At the r2SCAN+rVV10 level, O substituting for S (site 2 of 3) in In6TeS3Se2 (P3m1) (1 in 9) shows a substitutional energy of -0.60 eV.

According to PET-MAD-S 1.6 (machine-learned potential), a neutral copper-on-palladium antisite (site 2 of 2) in orthorhombic Sn$_2$Cu$_3$Pd$_3$ (No. 25) (32-atom cell, from the pure elements) has a formation enthalpy of 0.62 eV.

Experimentally, CrNaSi2O6 (C2/c) has a = 9.567, b = 8.695, c = 5.263 Å (10 K, neutron powder diffraction, on the paper's own axes). At the DFT (r2SCAN) level, CrNaSi$_2$O$_6$ pyroxene shows a unit cell dimension a of 9.589 Å, a unit cell dimension b of 8.708 Å and a lattice parameter c of 5.278 Å.

According to DFT-PBEsol, LuO2 (C2/m) (remark: doubtful) has a m$_e$* of 2.28 mₑ.

According to DFT (r2SCAN), rhombohedral Co$_3$Fe$_4$Mn (No. 166) has a D(E) averaged from about 0.4 eV below to about 0.4 eV above E$_F$ of 0.459 states/eV per atom, an electron spin polarization in an energy window around E$_F$ of -28.18 % and a maximum local spin moment of 3.216 μB.

At the DFT (r2SCAN) level, the (101) facet of tetragonal BiAgOSe (No. 129) (3.7 Å film) shows an E$_{surf}$ of 0.46 J m⁻².

At the DFT-PBEsol level, a slab cut parallel to the (110) plane of YSi$_2$ (yttrium disilicide) (about 8 Å thick, with Sc for the outermost Y) shows a D(E) averaged from about 0.2 eV below to about 0.2 eV above E$_F$ of 0.457 states/eV per atom.

In the lab, Fe3Si (D0_3 (AlFe3 type), Fm-3m) shows an ordered moment of 2.2 μB (for Fe, 0 K, C site). At the v2-sregTM level, hexagonal Fe$_3$Si (triiron silicide) (No. 194) shows a D(E) averaged from about 0.2 eV below to about 0.2 eV above E$_F$ of 0.777 states/eV per atom, an electron spin polarization in an energy window around E$_F$ of -16.72 % and a maximum local spin moment of 2.033 μB.

According to DFT-PBEsol, a substitutional oxygen impurity at the sulfur site in tetragonal TlCd$_2$AgS$_4$ (No. 121) (1 in 16) has a calculated largest gap near E$_F$ of 0.318 eV and a calculated energy of the lowest unoccupied state relative to the highest occupied state of 0.000 eV.

At the BEEF-vdW level, tetragonal Al$_6$Cu$_3$Ni$_2$Pt (No. 107) (remark: doubtful: it includes the strain energy of another functional's geometry) shows a ΔH$_f$ of -0.46 eV atom⁻¹.

According to hybrid DFT (HSE06), Co3In2O8 (C2/m) has a V/N of 10.3 Å³ per atom.

At the DFT (r2SCAN) level, a neutral titanium vacancy (site 2 of 3) in hexagonal Co$_3$Ti$_7$ (No. 186) (40-atom cell) shows an average outward relaxation of the first-neighbor shell around the defect of -0.987 Å and a largest displacement magnitude among host-lattice atoms of 1.226 Å.

According to PET-OMat-S (machine-learned potential), cubic GaRuMnTa (No. 216) has a V/N of 14.3 Å³ per atom.

According to vdW-DF-cx, Cu3Ru3Nb2 (P-3m1) has a calculated band gap of 0.00 eV.

At the optB88-vdW level, the (11-20) surface of Sc3HfSn2C2 (P3m1) (8.3 Å film) shows a D(E) averaged from about 0.2 eV below to about 0.2 eV above E$_F$ of 0.475 states/eV per atom.

According to DFT (r2SCAN), a substitutional platinum impurity at the palladium site in rhombohedral AgPdMgSr (No. 160) (1 in 8) has a substitutional energy of -0.53 eV.

According to DFT (r2SCAN), the (11$\bar{2}$0) facet of trigonal Zn$_2$Ni$_2$NbTi (No. 164) (8.5 Å film) has an E$_{vac}$ − E$_F$ of 4.78 eV.

According to DFT-PBEsol, trigonal Al$_6$Au$_3$Sr$_2$ (No. 157) has a D(E) averaged from about 0.4 eV below to about 0.4 eV above E$_F$ of 0.422 states/eV per atom.

According to hybrid DFT (HSE06), the (100) facet of orthorhombic ordered Si$_{0.5}$Ge$_{0.25}$Sn$_{0.25}$ (No. 40) (6.0 Å film, hydrogen-capped) has an E$_{vac}$ − E$_{CBM}$ of 3.18 eV.

At the DFT-PBEsol level, P substituting for S (next to 3 Sn) in WSn3S4Se4 (R3m) (1 in 8) (remark: doubtful: the average over energy may be far from the value at the Fermi level itself, and can even change the other way) shows a D(E) averaged from about 0.4 eV below to about 0.4 eV above E$_F$ of 0.429 states/eV per atom.

According to hybrid DFT (HSE06), the (110) facet of tetragonal Ag$_2$RuSc$_3$ (No. 123) (4.6 Å film) (remark: doubtful) has a D(E) averaged from about 0.2 eV below to about 0.2 eV above E$_F$ of 0.563 states/eV per atom.

According to hybrid DFT (HSE06), the (10$\bar{1}$1) facet of rhombohedral InGeBr$_3$ (No. 148) (12.2 Å film) (remark: doubtful: it includes the strain energy of another functional's geometry) has an E$_{surf}$ of 0.02 J m⁻².

At the DFT (r2SCAN) level, a substitutional hafnium impurity at the tantalum site (site 2 of 4) in monoclinic ordered Ta$_{0.5}$Nb$_{0.5}$As$_{0.125}$P$_{0.875}$ (No. 8) (1 in 8) shows a unit cell dimension a of 15.29 Å, a unit cell dimension b of 3.355 Å, a lattice parameter c of 12.00 Å, a ⟨d$_{NN}$⟩ (dopant site, 6-fold coordination) of 2.592 Å and a relative change in volume per atom of 0.862 %.

According to DFT-PBEsol, Si substituting for In in Hf3InN2 (P63/mmc) (1 in 6) has a D(E) averaged from about 0.4 eV below to about 0.4 eV above E$_F$ of 0.397 states/eV per atom.

Experimentally, NaFeF3 (Cmcm) has a volume of 11.95 Å³/atom (300 K, diffraction). At the MACE-MPA-0 (machine-learned potential) level, perovskite sodium iron trifluoride shows a V/N of 12.9 Å³ per atom.

At the DFT (r2SCAN) level, Al substituting for Si in Sc7Si2Te2 (Imm2) (1 in 6) shows a substitutional energy of 1.15 eV.

According to mBJ, trigonal Sn$_2$YLaSb$_2$O$_{12}$ (No. 157) has a harmonic mean of the directional hole effective masses of 3.284 mₑ.

At the DFT-PBEsol level, Si substituting for Bi in InBi (P4/nmm) (25% Si) shows a D(E) averaged from about 0.4 eV below to about 0.4 eV above E$_F$ of 0.472 states/eV per atom.

According to DFT-PBEsol, a slab cut parallel to the (100) plane of InPtRhSc (about 11 Å thick, with Cd for the outermost In) has a D(E) averaged from about 0.2 eV below to about 0.2 eV above E$_F$ of 0.531 states/eV per atom.

At the DFT (r2SCAN) level, ScAg3Zn8 (P3m1) shows a mass density of 8.001 g cm⁻³, a nearest-neighbor distance averaged over all atoms of 2.647 Å, an average distance d$_{avg}$ from Sc to the 16 nearest atoms of 3.009 Å and an average distance d$_{avg}$ from Ag to the 16 nearest atoms of 3.008 Å.

At the DFT (r2SCAN) level, Ba3SrCu2O6 (C2) shows a ΔH$_f$ of -2.24 eV atom⁻¹.

At the DFT (r2SCAN) level, an atomically thin sheet of rhombohedral SnGeO$_3$ (No. 148) (1 layer) shows a calculated direct band gap of 4.431 eV.